Computed values

When YAg3Al2 (space group Cmmm) is calculated with DFT (r2SCAN), the calculated band gap is 0.00 eV.

When L12 FeNi<sub>3</sub> is calculated with DFT (r2SCAN), the mean Bader charge (Fe) is 0.52 e and the mean Bader charge (Ni) is -0.17 e.

We ran DFT (r2SCAN) on Gd<sub>5</sub>Ga<sub>3</sub> (space group P4/ncc) and found that its unscreened plasma energy of free electrons is 0.98 eV, its least unscreened plasma energy over polarisations is 0.64 eV, its lowest plasmon is 13.25 eV, its plasmonic quality −ε1/ε2 at 633 nm is 0.16, its sunlight absorbed by an opaque piece is 46 % and its daylight through a 10 nm film is 33 %.

When CaCu<sub>4</sub>In<sub>8</sub> (space group I4/mmm) is calculated with DFT (r2SCAN), the volume is 20.1 Å³ per atom.

We ran DFT (r2SCAN) on TiMo<sub>8</sub> (space group C2/m) and found that its formation energy is -0.09 eV per atom.

We ran DFT (r2SCAN) on Ti<sub>6</sub>NiGa<sub>2</sub> (space group P-62m) and found that its shear modulus is 73.1 GPa, its Young's modulus is 184 GPa, its Poisson ratio is 0.26, its density is 5.60 g/cm³, its hydrostatic bulk modulus is 128 GPa and its universal anisotropy index is 0.04.

We ran DFT (r2SCAN) on ZnScInF<sub>6</sub> (space group P312) and found that its nearest neighbours (Sc–F) is 2.03 Å, its nearest neighbours (Zn–F) is 2.04 Å and its nearest neighbours (In–F) is 2.77 Å.

When BaGa<sub>2</sub>GeSe<sub>6</sub> (BGGSe) (space group C2/c) is calculated with r²SCAN+rVV10, the distance to the next valence band is 0.19 eV.

When SrMgZn<sub>2</sub>O<sub>4</sub> (space group I-42m) is calculated with DFT (r2SCAN), the volume is 12.7 Å³ per atom.

Experiment gives MnPS3 (C2/m) an ordered moment of 4.43 μB (monoclinic layered, antiferromagnetic, for Mn, neutron powder diffraction). When MnPS3 (space group C2/m) is calculated with r²SCAN+rVV10, the largest spin moment within a sphere is 4.33 μB.

We ran r²SCAN + spin-orbit coupling on Na<sub>3</sub>Y<sub>3</sub>HfS<sub>8</sub> (space group R-3m) and found that its valence split off energy is 0.13 eV, its valence spin splitting is 0.00 meV, its valence spin splitting coefficient α is 0.00 eV Å, its conduction spin splitting is 0.00 meV and its conduction spin splitting coefficient α is 0.00 eV Å.

We ran r²SCAN+rVV10 on In<sub>3</sub>SbS<sub>6</sub> (space group P2<sub>1</sub>/m) and found that its nearest neighbours (In–S) is 2.48 Å and its nearest neighbours (Sb–S) is 2.52 Å.